Computed values

SrLa2S2F4 (space group No. 139) by HISS => calculated minimum vertical band gap 3.135 eV
CaPtMnSi2 (space group I-4m2) by r²SCAN => DOS near EF (about ±0.2 eV) 0.398 states/eV per atom, spin polarisation in the vicinity of the Fermi level 28.98 %, largest local spin magnetic moment μ_spin 3.572 μ_B
NbZr2CN2 (space group I4mm), on the lattice of HfZr2CN2 by optB88-vdW => DOS near EF (about ±0.2 eV) 0.336 states/eV per atom
IrCoAl2 (space group No. 225) by GGA-PBEsol => DOS near EF (about ±0.2 eV) 0.436 states/eV per atom, Fermi-surface average of vF 3.412 10⁵ m/s, intraband plasma frequency ωp (isotropic average) 4.303 eV, product of resistivity and electron mean free path, averaged over directions 16.28 10⁻¹⁶ Ω m²
CaTe (space group P63/mmc) by RS-DDH => calculated Eg 2.69 eV [lab value: CaTe (Fm-3m): optical gap = 4.1 eV]
CaLa3Fe4C4 (space group I4mm) by PET-OMat-S (machine-learned potential) => atomic volume 17.0 Å^3/atom
CuNb2O6 (space group No. 2) by PBEsol+SOC (remark: not the ground state) => magnetic moment 0.11 Bohr magnetons per atom
SiSn (space group No. 51), +3.6% isotropic strain within the (001) plane by r²SCAN => atomic volume 28.1 Å^3/atom
MgSnO3 (space group No. 12) by GGA-PBEsol => wavenumber of the lowest-lying optical phonon at the Brillouin zone centre (negative if imaginary) 84.50 cm^-1
BeZnPb2P2As2 (space group No. 1) by PET-OMat-S (machine-learned potential) => wavenumber of the lowest-lying optical phonon at the Brillouin zone centre (negative if imaginary) 60.93 cm^-1
CaMgO2 (space group No. 59), +2.4% isotropic strain within the (001) plane by r²SCAN => strain-induced change in total energy 11.65 meV atom⁻¹, average in-plane stress (tensile positive) 6.495 GPa
AgCuGa (space group Cc) by HSE => DOS near EF (about ±0.2 eV) 0.250 states/eV per atom
BaSrNi4 (space group No. 71) by DFT-LDA => calculated Eg 0.00 eV
BaAgSn3 (space group No. 107) by AM05 => wavenumber of the lowest-lying optical phonon at the Brillouin zone centre (negative if imaginary) 49.54 cm^-1
GaAl3N3Sb (space group No. 156) by DFT-LDA => calculated Eg 0.00 eV
BaGa6 (space group No. 123) by r2SCAN+SOC => DOS near EF (about ±0.2 eV) 0.382 states/eV per atom